DFT results

r2SCAN meta-GGA run on cesium cobalt hydride (CsCoH₃) (P6₃/mmc) finished: magnetization M = 0.20 μB per atom
r2SCAN meta-GGA run on hafnium copper silicide (Hf₃Cu₄Si₄) (Immm) finished: formation energy per atom = -0.54 eV per atom
HSE06 hybrid DFT run on cesium indium chloride (Cs₃In₆Cl) (Pm-3m) finished: calculated bandgap = 0.00 eV
r2SCAN meta-GGA run on Hf4Re3Co (Im-3m) finished: cell volume per atom = 17.0 Å³/atom
r2SCAN meta-GGA run on LaFeNi8Si4 (I4/mcm) finished: density = 7.41 g/cm^3, cohesion energy = 5.14 eV per atom, total density of states (TDOS) at EF = 0.578 per eV per atom
r2SCAN meta-GGA run on α-SnSe (Pnma) finished: clamped-ion permittivity ε∞ computed with the r2SCAN functional = 18.97 [measured: electronic permittivity 16 (single crystal, along c, 295 K, far-infrared reflectance)]
r2SCAN meta-GGA run on Ca-La-Mg-In compound Ca₄LaMg₄In (P4/m) finished: formation energy per atom = -0.20 eV per atom
DFT (PBE) run on Li-Rh-Pt-Al compound LiRhPtAl₄ (P4/mmm) finished: formation energy per atom = -0.77 eV per atom